{"formula": "MoZrN2", "sg": "R-3m", "xc": "PBE", "DOS near EF (about ±0.2 eV) [states/eV per atom]": 0.534}
{"formula": "Al2PAs", "sg": "P3m1", "case": "+1.2% shear strain between [1-100] and [0001]", "xc": "GFN1-xTB (tight binding)", "strain energy [meV per atom]": 0.257, "τ [GPa]": 0.318}
{"formula": "Ta2Ag", "sg": "I4/mcm", "xc": "PET-OMat-S (machine-learned potential)", "single-crystal elastic constant C44 [GPa]": 6.55, "Poisson's ratio (Hill)": 0.438}
{"formula": "2H-tungsten diselenide", "sg": "P63/mmc", "xc": "optB88-vdW", "volume per atom [Å³ per atom]": 21, "measured": "volume 20.26 Å³/atom (diffraction)"}